DFT results

When Sr₃Ca₃HfO₈ (C2/m, no. 12) is calculated with CHGNet 0.3.0 (machine-learned potential), the volume per atom is 16.4 A^3/atom.
When hcp elemental silicon (P6₃/mmc, no. 194) is calculated with r2SCAN+rVV10, the volume per atom is 13.6 A^3/atom. When Si (Fd-3m) is measured, the volume is 20.02 Å³/atom (300 K, diffraction).
We ran PBEsol+D3 on Cs4AuH3 (Fmmm) (Fmm2 order) (remark: doubtful) and found that its hole eff. mass (directional harmonic avg.) is 0.846 m₀.
When W₂TiS₆ (P6̄m2, no. 187) is calculated with rVV10, the ΔEf is -1.01 eV per atom.
When Co₃Cu₂AgSb₆ (R3̄, no. 148) is calculated with PET-OMat-S (machine-learned potential), the isotropic shear modulus μ (Hill approximation) is 35.94 GPa, the Young's modulus (Voigt–Reuss–Hill average) is 95.40 GPa, the second-order elastic constant C11 is 138.6 GPa, the second-order elastic constant C12 is 76.34 GPa, the second-order elastic constant C13 is 61.57 GPa and the second-order elastic constant C33 is 151.5 GPa.
When C7H6N2 (P21) is calculated with HSE06+D3, the conduction-band effective mass is 2.76 m₀.
When RbMnVF₆ (P312, no. 149) is calculated with MACE-MPA-0 (machine-learned potential), the bulk modulus B is 25 GPa.
When NbMo₂CrN₂ (P4mm, no. 99) (biaxial ε∥ = +2%, (001) plane) is calculated with HSE (remark: doubtful), the calculated Eg is 0.00 eV.
When Cd₃BeS₂Te₂ (Pm, no. 6) (biaxial ε∥ = +0.75%, (001) plane) is calculated with r²SCAN, the conduction-band effective mass is 0.16 m₀.
We ran LDA on C₉H₇N₃OTe (P1̄, no. 2) and found that its hole eff. mass (directional harmonic avg.) is 2.072 m₀.
We ran MEAM (force field) on Mn₃FeCo₂ (P4/mmm, no. 123) (remark: without LO-TO splitting) and found that its highest optical phonon frequency at Γ is 250 cm-1.
We ran HSE12s on Hf3Bi2Sb (Cmcm) and found that its calculated Eg is 0.00 eV.
When RhCu4Al5 (C2/m) (+4.5% biaxial strain in the (010) plane, other dimensions held) is calculated with HISS, the calculated Eg is 0.00 eV.
When Mg2SnSiAs4 (I-4) (-2% biaxial strain in the (100) plane) is calculated with GLLB-SC, the calculated Eg is 2.26 eV.
We ran PET-OMAD-S (machine-learned potential) on Au₂GeSe₃ (Cc, no. 9) and found that its volume per atom is 23.7 A^3/atom.
When GdY3Cu2O8 (Amm2) (-1% uniaxial strain along [010]) is calculated with GGA-PBEsol, the a-axis length is 5.429 Å, the cell length b is 5.363 Å, the unit-cell edge length c is 11.64 Å, the ρ_calc is 6.654 g/cm3, the mean nearest-neighbour distance is 2.089 Å and the smallest first-neighbour distance of oxygen is 1.908 Å.
We ran HISS on Sc2FeAl4Ge2 (I4/mmm) and found that its volume per atom is 16.7 A^3/atom.
We ran GGA-PBEsol on Mg2Sc2Pd3Pt9 (Cm) (Cm order with 33% unlike pairs) and found that its volume per atom is 15.2 A^3/atom.
When LiIn3Sb2Te2 (P-4m2) is calculated with PET-MAD-S 1.6 (machine-learned potential) (remark: without LO-TO splitting), the highest optical phonon frequency at Γ is 317 cm-1.
When ordered Ga₀.₅Al₀.₅Bi (Pmm2, no. 25) (biaxial ε∥ = +3%, (001) plane) is calculated with GGA-PBEsol, the volume per atom is 32.7 A^3/atom.
We ran PET-MAD-S 1.6 (machine-learned potential) on C40 chromium disilicide (P6₂22, no. 180) (biaxial ε∥ = +1.5%, (0001) plane) and found that its volume per atom is 11.9 A^3/atom. Experimentally, unstrained CrSi2 (P6422) has a volume of 12.02 Å³/atom (diffraction).
When GdPdSn₂ (P4/nmm, no. 129) is calculated with optPBE-vdW, the N(E) within ~0.2 eV of EF is 0.622 states/eV per atom, the DOS spin polarization near EF is -17.68 % and the highest spin moment of any atom is 6.787 Bohr magnetons.
We ran GGA-PBEsol on ordered Cd₀.₂₅Zn₀.₇₅O (R3̄m, no. 166) (biaxial ε∥ = +1%, (0001) plane) and found that its calculated Eg (direct) is 0.259 eV. In experiments on Cd0.25Zn0.75O (alloy, P63mc), the band gap is 2.46 eV (film, near-band-edge luminescence).
When Mg₃HgZn₂S₆ (P1, no. 1) (50% unlike-species pairs, P1 ordering) is calculated with r²SCAN, the conduction-band effective mass is 0.25 m₀.